Calculated properties

Sn$_{2}$WMoS$_{8}$ (space group Pmm2), under uniaxial strain of -3% in the [100] direction | PBE+D3(BJ) | volume per atom: 19.4 Å3/atom
InGaO$_{3}$ (space group C2/m) | GGA-PBEsol | volume per atom: 11.6 Å3/atom [expt.: InGaO3 (P63/mmc): volume = 11.42 Å³/atom (diffraction)]
AuTe2I (space group Pmma), +2.4% biaxial strain in the (001) plane | GGA-PBEsol | volume per atom: 30.6 Å3/atom [expt.: unstrained AuTe2I (Pmma): volume = 30.24 Å³/atom (diffraction)]
cotunnite (lead(II) chloride), +1.2% biaxial strain parallel to (010) | GGA-PBE | volume per atom: 28.3 Å3/atom [expt.: unstrained PbCl2 (Pnma): volume = 25.91 Å³/atom (diffraction)]
Zr2Se3S (space group Cm), +0.5% biaxial strain in the (100) plane | LDA | volume per atom: 23.0 Å3/atom
Y$_{2}$ScInN$_{4}$ (space group C2/m) | GGA-PBEsol | volume per atom: 13.1 Å3/atom
Gd$_{3}$TiSb$_{5}$ (space group P6$_{3}$/mcm) | PBE+U | volume per atom: 26.0 Å3/atom
CuAlSn (space group I4mm) | GGA-PBE | volume per atom: 18.5 Å3/atom
B1 scandium monosulfide, +1.5% biaxial strain parallel to (111) | PET-OMat-S (machine-learned potential) | volume per atom: 18.0 Å3/atom [expt.: unstrained ScS (Fm-3m): volume = 17.23 Å³/atom (diffraction)]
STO (SrTiO$_{3}$) (space group Amm2), +2% biaxial strain parallel to (010) | r²SCAN | volume per atom: 12.4 Å3/atom [expt.: unstrained SrTiO3 (Pm-3m): volume = 11.91 Å³/atom (diffraction)]
Ba$_{2}$SrTi$_{3}$O$_{9}$ (space group P4/mmm), under uniaxial strain of -0.5% in the [001] direction | GGA-PBE | volume per atom: 12.7 Å3/atom
rock salt indium(III) nitride, Pmmn before relaxation | GGA-PBE | volume per atom: 13.0 Å3/atom [expt.: InN (P63mc): volume = 15.39 Å³/atom (diffraction)]
In$_{2}$Ga$_{2}$N$_{3}$As (space group Pm), under uniaxial strain of -0.75% in the [100] direction | PET-OMAD-S (machine-learned potential) | volume per atom: 15.8 Å3/atom
GeSiO$_{4}$ (space group Imm2) | PET-MAD-S 1.6 (machine-learned potential) | volume per atom: 18.6 Å3/atom
Sn$_{2}$HfTiO$_{6}$ (space group Amm2) | PW91 | volume per atom: 13.9 Å3/atom
In$_{2}$GaPSb$_{2}$ (space group P3m1) | optB86b-vdW | volume per atom: 30.2 Å3/atom